Formula  Symmetry  Case  Functional  Remark  Result  experiment
NbYSi  P4/nmm, #129  -  PBEsol+SOC  -  density of states N(E) averaged over approximately E<sub>F</sub> ± 0.2 eV 1.029 states/eV per atom  -
WSSe  R3m, #160  +1% equibiaxial strain in (0001)  BEEF-vdW  -  wavenumber of the lowest-lying optical phonon at the Brillouin zone centre (negative if imaginary) 193.2 cm^-1  -
CaPb2WO6  C2/m  -  HSEsol  -  volume 14 Å^3/atom  -
MgScZr  P4/nmm  -  PBEsol  -  density of states N(E) averaged over approximately E<sub>F</sub> ± 0.2 eV 0.884 states/eV per atom; arithmetic mean of the Voigt and Reuss shear moduli 33.89 GPa; polycrystalline Young's modulus (Hill) 85.51 GPa; second-order elastic constant C<sub>11</sub> 120.2 GPa; second-order elastic constant C<sub>12</sub> 15.91 GPa; second-order elastic constant C<sub>13</sub> 45.07 GPa  -
Ga<sub>3</sub>MgO  Pm-3m, #221  -  r²SCAN  -  volume 17 Å^3/atom  -
CoPdO<sub>2</sub> delafossite  -  -  r²SCAN  without LO-TO splitting  highest Γ-point phonon frequency 714 cm^-1  highest zone-centre phonon = 730 cm⁻¹ (delafossite, single crystal)
MgZnO2  I41/amd  at 2.5 GPa  GLLB-SC  -  calculated energy gap 3.9 eV  Mg0.5Zn0.5O (alloy): band gap = 4.5 eV (film, metastable solid solution)
SnSTe  I2<sub>1</sub>2<sub>1</sub>2<sub>1</sub>, #24  -3% [100] uniaxial strain  r2SCAN+D3(BJ)+SOC  -  volume 33 Å^3/atom  -
ZrIr2Zn  P4/mmm  -  HSE06  -  density of states N(E) averaged over approximately E<sub>F</sub> ± 0.2 eV 0.155 states/eV per atom; mean carrier speed at the Fermi energy 5.698 10⁵ m/s; arithmetic mean of the Voigt and Reuss shear moduli 85.69 GPa; polycrystalline Young's modulus (Hill) 227.7 GPa; second-order elastic constant C<sub>11</sub> 297.1 GPa; second-order elastic constant C<sub>12</sub> 159.1 GPa  -
GeSn2Te3  P-3m1  -  r2SCAN0  -  volume 30 Å^3/atom  -
pirquitasite (SnZnAg<sub>2</sub>S<sub>4</sub>)  I-4, #82  -  HSE06  -  volume 23 Å^3/atom  -
CaHfSb2  R3m  -  optB86b-vdW  -  density of states N(E) averaged over approximately E<sub>F</sub> ± 0.2 eV 0.277 states/eV per atom; mean carrier speed at the Fermi energy 5.624 10⁵ m/s  -
AlHfSc<sub>2</sub>N  P4/mmm, #123  lattice fixed to that of Sc<sub>2</sub>TiAlN  v2-sregTM  -  density of states N(E) averaged over approximately E<sub>F</sub> ± 0.2 eV 0.510 states/eV per atom  -
Hf2TiSiC4  P3m1  -  r²SCAN  -  calculated energy gap 1.1 eV  -
W<sub>2</sub>Sc<sub>3</sub>Se  Immm, #71  -  r²SCAN  -  wavenumber of the lowest-lying optical phonon at the Brillouin zone centre (negative if imaginary) -106.9 cm^-1  -
NiCu3  I4/mmm  -  PBEsol  -  volume 11 Å^3/atom  -
AlAgTe<sub>2</sub>  I-42d, #122  -1.6% equibiaxial strain in (110)  r²SCAN  -  volume 30 Å^3/atom  unstrained AlAgTe2 (I-42d): volume = 29.31 Å³/atom (diffraction)
CuVNb<sub>2</sub>  Ama2, #40  -  PBEsol  -  volume 15 Å^3/atom  -
Ag<sub>2</sub>Sr<sub>2</sub>S<sub>2</sub>Se  C2/m, #12  -  PBEsol  -  volume 24 Å^3/atom  -
GeSi<sub>3</sub>C<sub>6</sub>  Cm, #8  -  HSEsol  -  density of states N(E) averaged over approximately E<sub>F</sub> ± 0.2 eV 0.107 states/eV per atom  -
SnInAg<sub>10</sub>  C2/m, #12  +1.5% equibiaxial strain in (001)  PBEsol  -  avg. in-plane stress (+ = tension) 0.594 GPa  -
AlGaNP  P-4m2, #115  -  PET-OMat-S (machine-learned potential)  without LO-TO splitting  highest Γ-point phonon frequency 551 cm^-1  -
Mg<sub>5</sub>SrP<sub>4</sub>  P-3m1, #164  -  HSE06  -  calculated direct band gap 2.660 eV  -
Ag<sub>2</sub>GeTe<sub>3</sub>  Cmc2<sub>1</sub>, #36  -  MACE-MPA-0 (machine-learned potential)  -  arithmetic mean of the Voigt and Reuss shear moduli 9.13 GPa; polycrystalline Young's modulus (Hill) 25.09 GPa; max. Γ phonon freq. (computed cell) 193.4 cm^-1; polycrystalline Poisson's ratio ν (Hill average) 0.375; longitudinal wave velocity of the polycrystalline aggregate 2.820 km s⁻¹; aggregate shear-wave velocity V<sub>S</sub> 1.263 km s⁻¹  -